compound  symmetry  system  expt.  theory  remark  result
La3YO6  R-3, rhombohedral  -  -  DD-r2SCANH with spin-orbit coupling  -  offset of the lowest direct gap above the band gap computed with DD-r²SCANH 0.00 eV
HfAu2Zn (211) surface  Fm-3m, cubic  -  -  DFT (r2SCAN)  -  surface energy per unit area 1.5 J/m2
CaPr7Nb8O32  C2  -  -  hybrid DFT (HSE06)  4f levels left out  theoretical band-gap energy 0.1 eV
K2Pb2Te3  Pnma  (010) surface  -  r2SCAN+rVV10  -  surface energy per unit area 0.3 J/m2
CuAlSnS4  Imma, orthorhombic  -  -  hybrid DFT (HSE06)  -  theoretical E_g^dir 1.51 eV; theoretical SOC-corrected band gap 1.45 eV
Ba3La4O9  R3  -  -  derived from a search for surface states (r2SCAN)  may differ on a face or cut of like energy; a learned potential puts a cut that couldn't be used 0.19 J/m² lower  bulk bandgap retention at the surface with a semilocal functional 69 %
orthorhombic tungsten hemicarbide (102) surface  -  slab: large  -  DFT (r2SCAN)  -  ΔE_ads(H2O) at the r²SCAN level -1.14 eV; ΔE_ads(NH3) at the r²SCAN level -1.42 eV; r2SCAN adsorption energy difference (H2O minus NH3) 0.282 eV
pyrochlore gadolinium ruthenate  -  -  -  hybrid DFT (HSE06)  -  theoretical band-gap energy 1.6 eV
ordered YGa1.5Al1.5B4O12  P1, triclinic  -  -  DFT (r2SCAN)  -  volume 9 Å3/atom
Hg7Cd16IrSe16S8  P1, triclinic  -  -  r2SCAN+rVV10  -  total magnetic moment per atom 0.0 μ_B/atom
perovskite scandium chromite  -  -  -  r2SCAN+U  -  G 107 GPa; elastic modulus (E) 275 GPa
Ba3Ta4O12  Im-3m, cubic  -  -  hybrid DFT (HSE06)  -  mass per unit volume 8.39 g/cm3; decomposition energy ΔE_d (compound minus competing phases) 46 meV/atom
Ti4Ni2P3  Amm2, orthorhombic  -  -  DFT-PBEsol  -  bulk modulus 194 GPa
SrCu4Al2  I4/mcm, tetragonal  -  -  DFT (r2SCAN)  -  total magnetic moment per atom 0.0 μ_B/atom
HfOsSi  P-62m, hexagonal  -  -  DFT (r2SCAN)  -  volume 16 Å3/atom
Ra2Mg16Ga  R3m  -  -  DFT (r2SCAN)  -  E_form 0.0 eV atom⁻¹
Sc4ZrO  C2/m, monoclinic  -  -  r2SCAN+rVV10  -  E_form -1.0 eV atom⁻¹
Ca3Ga4O9  P-1  carriers: electrons  -  hybrid DFT (HSE06)  -  minimum direct CB1–CB2 splitting near the CBM (HSE06, up to 5 eV) 2.04 eV
PrCu3Ga2  Cmmm, orthorhombic  -  -  DFT (r2SCAN)  4f levels left out  theoretical band-gap energy 0.0 eV
Ca4Ni4Ge3  Cmcm  (041) surface, no spin  -  DFT (r2SCAN)  -  surface energy per unit area 1.0 J/m2
SrZr(BO3)2  R-3  -  -  r2SCAN+rVV10  -  E_form -3.2 eV atom⁻¹
ordered Mg2Ta0.875Nb0.125N3  Pm, monoclinic  -  -  r2SCANh  -  E_form -1.3 eV atom⁻¹
ScSnTe3 (001) surface  P21/m, monoclinic  -  -  DFT (r2SCAN)  -  workfunction 5.5 eV
Ti2Si2O7  C2/m  (110) surface  -  DFT (r2SCAN)  -  surface energy per unit area 0.8 J/m2
PtB  R-3m  interstitial Ga  -  DFT (r2SCAN)  -  interstitial gallium binding energy -0.98 eV; relaxation volume of one Ga interstitial 22.2 Å³; Δμ_tot of the cell upon incorporation of a single Ga atom 0.00 μB
Ba3SrTi4O12  I4mm  Zn on Ti's site  -  the study of a defect (r2SCAN, against HSE06's band edges, with one trapped carrier's self-interaction removed)  -  defect formation energy at mid-gap under the most favorable growth conditions -0.03 eV
Ba3ZrO5 (100) surface  I4/mcm, tetragonal  -  -  band alignment in G0W0 (on r2SCAN's bands)  about 1.8 eV more on a face of like energy; the crystal distorts in a learned potential  G0W0 ionization potential of the most stable surface 3.19 eV; G0W0 electron affinity of the most stable surface -1.42 eV
zirconium(IV) pyrophosphate  Pnnm, orthorhombic  -  ZrP2O7 (Pbca): volume = 14.01 Å³/atom (diffraction)  PBE0  -  volume 16 Å3/atom
ferroelectric LiTaO3  R3c  -  -  r2SCAN for the defects, against the other code's G0W0 band edges  -  p-type limit of E_F − E_V(G0W0) 2.39 eV; depth of the n-type pinning level below the G₀W₀ quasiparticle CBM 0.53 eV
LiBa4CuO4(CO3)2 (001) surface  I-42m, tetragonal  -  -  DFT (r2SCAN)  -  surface energy per unit area 0.8 J/m2
NZP-type KZr2(AsO4)3  -  -  -  DFT (r2SCAN)  -  electronic dielectric permittivity ε_el (r2SCAN meta-GGA) 2.99
Be5Te3Se2  I-4m2  -  -  r2SCAN+rVV10  -  volume 20 Å3/atom